Calculated properties

- MnSn₂ (P4/mmm): PET-OMat-S (machine-learned potential) (remark: not the ground state; without LO-TO splitting) ω_max(Γ) 184 cm⁻¹
- GeS₂ (I4̄2d), +1.2% [110] uniaxial strain: PBEsol lowest zone-center optical phonon frequency (negative if imaginary) 87.70 cm⁻¹
- BaZnGa₂Ge (I4̄m2): r²SCAN cell volume per atom 22.2 A^3/atom
- ordered In₀.₂Ga₀.₈P₀.₆As₀.₄ (R3m): HSE06 a 3.986 angstrom, length of lattice vector c 48.92 angstrom, density 4.710 g/cm³, mean NN distance 2.400 angstrom, shortest In nearest-neighbour distance 2.493 angstrom, distance from indium to the furthest atom in its first coordination sphere 2.631 angstrom
- 2H-BaNiO₃ (P6₃/mmc): OFR2 cell volume per atom 12.9 A^3/atom [expt.: volume 13.20 Å³/atom (diffraction)]
- InS (Pnnm): LDA (VWN) theoretical bandgap 1.26 eV [expt.: band gap 1.9 eV (orthorhombic)]
- YCuGe (P6₃mc), keeping the YAuGe lattice: r²SCAN lowest zone-center optical phonon frequency (negative if imaginary) 78.05 cm⁻¹
- Ag₃NbS₂TeSe (Cm), (001) plane strained biaxially by -1%: r2SCAN+D3(BJ)-ATM average ε_∞ 5.524, directionally averaged long-wavelength refractive index 2.350
- Ba₄PbO₅ (I4), +3% (001) biaxial strain, out-of-plane dimension fixed: TPSS theoretical bandgap 2.60 eV
- Fr₂KI₃ (P3̄m1): r²SCAN theoretical bandgap 4.11 eV
- Pb₃MgSe₂Te₂ (R3m): HSE06 lowest zone-center optical phonon frequency (negative if imaginary) 36.05 cm⁻¹
- ordered Cs₁.₅Li₁.₅As (R3̄m): HSE06 a 6.530 angstrom, length of lattice vector c 22.26 angstrom, density 3.450 g/cm³, mean NN distance 2.964 angstrom
- NiRu₃Cu₈ (P3̄m1): HSE06 E_f 0.18 eV per atom
- TiRhAl₆ (P4/mmm): PBEsol bulk modulus 127 GPa
- ordered ZrVSn₀.₂₅Ge₀.₇₅ (I4mm): PET-MAD-S 1.6 (machine-learned potential) E_f -0.63 eV per atom
- Zr₂Zn₂GaGe (P6̄m2): optPBE-vdW near-Fermi-level density of states (DOS, window half-width ≈ 0.2 eV) 0.302 states/eV per atom
- ordered HgS₀.₂Se₀.₂Te₀.₆ (R3m): SevenNet-l3i5 (machine-learned potential) bulk modulus 36 GPa
- BaMgCu₂Si₂ (P3̄m1): r2SCAN+SOC cell volume per atom 19.5 A^3/atom
- Ti3AuAl2 (P4/mmm): EAM (force field) cell volume per atom 17.7 A^3/atom
- Sc4Bi3SbSe4 (I4mm): SCAN near-Fermi-level density of states (DOS, window half-width ≈ 0.4 eV) 0.468 states/eV per atom
- ordered Ba₂Zn₀.₅Cd₀.₅As₂ (Cm): HSE06 theoretical bandgap 1.06 eV
- MgHfPd2 (Fm-3m): PBEsol (remark: without LO-TO splitting) ω_max(Γ) 267 cm⁻¹
- ordered Cd₀.₆Hg₀.₄Se (I4̄m2), -2% [100] uniaxial strain: Stillinger-Weber (force field) strain energy E_s 2.477 meV atom⁻¹, σ (uniaxial, tension positive) -1.424 GPa
- ordered Hf₀.₅Zr₀.₅Br₂.₅Cl₀.₅ (Cm): HSE06+D3(BJ) theoretical bandgap 0.85 eV
- GaVO₄ (F4̄3m): PBEsol isotropic shear modulus μ (Hill approximation) 18.43 GPa, Hill Young's modulus E_H 51.92 GPa, stiffness matrix element C11 109.2 GPa, stiffness matrix element C12 87.22 GPa, stiffness matrix element C44 26.04 GPa
- MgScPtZn (F4̄3m): PBEsol stiffness matrix element C44 68.62 GPa, direction-averaged Drude plasma frequency 5.731 eV, (ρλ)_avg over directions 9.809 10⁻¹⁶ Ω m², ν_H 0.325, isotropic aggregate V_P 4.453 km s⁻¹, aggregate shear-wave velocity V_S 2.270 km s⁻¹
- AlN (Fm-3m), -1.5% biaxial strain in the (111) plane, other dimensions held: N12 strain energy E_s 9.030 meV atom⁻¹, mean biaxial stress (tension positive) -12.14 GPa
- ZrGa2-type TiAl₂, -3% (100) biaxial strain, out-of-plane dimension fixed: AM05 near-Fermi-level density of states (DOS, window half-width ≈ 0.2 eV) 0.444 states/eV per atom, strain energy E_s 26.34 meV atom⁻¹, mean biaxial stress (tension positive) -9.605 GPa
- Ca₂ZnWO₆ (I4/m): PBEsol (remark: doubtful) m_e* 2.29 m_e
- La₂AlTe (Cmcm): BEEF-vdW near-Fermi-level density of states (DOS, window half-width ≈ 0.2 eV) 0.888 states/eV per atom
- V₂MoRu (Fm3̄m): PBEsol near-Fermi-level density of states (DOS, window half-width ≈ 0.2 eV) 0.531 states/eV per atom, isotropic shear modulus μ (Hill approximation) 126.9 GPa, Hill Young's modulus E_H 328.4 GPa, stiffness matrix element C11 503.9 GPa, stiffness matrix element C12 146.0 GPa, stiffness matrix element C44 100.6 GPa
- Sr2Hf3S8 (C2/m), at 6 GPa: PBEsol (remark: without LO-TO splitting) ω_max(Γ) 381 cm⁻¹